1. Ca3AsBr3 (space group Pm-3m, #221): PET-MAD-S 1.6 (machine-learned potential) formation energy from the elements -2.13 eV/atom
2. rock-salt SnP: MACE-MPA-0 (machine-learned potential) formation energy from the elements -0.01 eV/atom
3. Ir3NiSi8 (space group R-3m, #166): DFT-PBEsol formation energy from the elements -0.54 eV/atom
4. Mo2ZrTiN4 (space group Pmm2, #25): PET-OMat-S (machine-learned potential) formation energy from the elements -0.98 eV/atom
5. Ba2AlNbSe6 (space group P4/mmm, #123): DFT-PBE formation energy from the elements -1.16 eV/atom
6. Ni2SiO4 (space group Fd-3m, #227), magnetic ordering: ferromagnetic: DFT-PBE formation energy from the elements -1.53 eV/atom [experiment: Ni2SiO4 (Fd-3m): formation enthalpy = -1390 kJ/mol (powder, 298.15 K)]
7. HfSn3S2Se6 (space group P3m1): PET-MAD-S 1.6 (machine-learned potential) (remark: doubtful: it includes the strain energy of another functional's geometry) formation energy from the elements -0.72 eV/atom
8. SiSn (space group F-43m, #216): DFT (r2SCAN) formation energy from the elements 0.15 eV/atom
9. LiPdAl2 (space group Fm-3m, #225): optB88-vdW (remark: doubtful: it includes the strain energy of another functional's geometry) formation energy from the elements -0.60 eV/atom
10. Tl2CoVF7 (space group Imma, #74): PBE+U formation energy from the elements -2.58 eV/atom
11. LuVCd (space group I4mm): AM05 (remark: not the ground state; doubtful: it includes the strain energy of another functional's geometry) formation energy from the elements 0.25 eV/atom
12. AgF2, two-dimensional (2D) nanosheet: MS2 (remark: doubtful: it includes the strain energy of another functional's geometry) formation energy from the elements -0.91 eV/atom
13. Ca2H3PO6 (space group P-62m, #189): DFT-PBEsol formation energy from the elements -2.03 eV/atom
14. TaVSi2 (space group R-3m, #166): DFT-PBE formation energy from the elements -0.03 eV/atom
15. Hf3Si4Ge7 (space group Cm): DFT-PBEsol formation energy from the elements -0.05 eV/atom
16. CsPt2S3 (space group R-3m, #166): LAK formation energy from the elements -0.92 eV/atom
17. Re3Ga (space group Cmcm, #63): DFT (LDA) formation energy from the elements 0.08 eV/atom
18. Al2AsSbO8 (space group P222, #16): PBE+D3 (remark: doubtful: it includes the strain energy of another functional's geometry) formation energy from the elements -1.51 eV/atom
19. W2GeSi3 (space group Cm, #8): AM05 (remark: doubtful: it includes the strain energy of another functional's geometry) formation energy from the elements -0.36 eV/atom
20. Ga3AlN4 (space group P3m1, #156): PET-MAD-S 1.6 (machine-learned potential) formation energy from the elements -0.92 eV/atom
21. Zn2GeSiN4 (space group Pc, #7): PET-MAD-S 1.6 (machine-learned potential) formation energy from the elements -0.68 eV/atom
22. InGaAl2O6 (space group Pm, #6): DFT (r2SCAN) (remark: doubtful: it includes the strain energy of another functional's geometry) formation energy from the elements -2.49 eV/atom
23. AgCu2Sn (space group P-6m2, #187): DFT (r2SCAN) formation energy from the elements 0.21 eV/atom
24. Co8CN (space group Fm-3m, #225): DFT-PBE formation energy from the elements 0.14 eV/atom
25. Ba2ZrTiS6 (space group P-3m1, #164): DFT-PBE (remark: doubtful: it includes the strain energy of another functional's geometry) formation energy from the elements -1.72 eV/atom
26. PbSrHf2O6 (space group Pmm2, #25): DFT (r2SCAN) formation energy from the elements -3.19 eV/atom
27. GaInN2 (space group C2/m, #12): PET-OMAD-S (machine-learned potential) formation energy from the elements 0.06 eV/atom
28. Pb4SnSeTe4 (space group Imm2, #44): PET-OMat-S (machine-learned potential) formation energy from the elements -0.41 eV/atom
29. RuSi (space group F-43m, #216): DFT-PBEsol (remark: doubtful: it includes the strain energy of another functional's geometry) formation energy from the elements 0.38 eV/atom [experiment: RuSi (phase not stated): formation enthalpy = -67 kJ/mol (298 K)]
30. beta-InSe: PET-OMat-S (machine-learned potential) (remark: doubtful: it includes the strain energy of another functional's geometry) formation energy from the elements -0.52 eV/atom [experiment: InSe (rhombohedral, R3m): formation enthalpy = -118 kJ/mol (298 K)]
31. HfGe3O8 (space group Immm, #71): MACE-MPA-0 (machine-learned potential) formation energy from the elements -2.20 eV/atom
32. CdTaVO6 (space group P-1, #2): DFT (r2SCAN) (remark: doubtful: it includes the strain energy of another functional's geometry) formation energy from the elements -2.51 eV/atom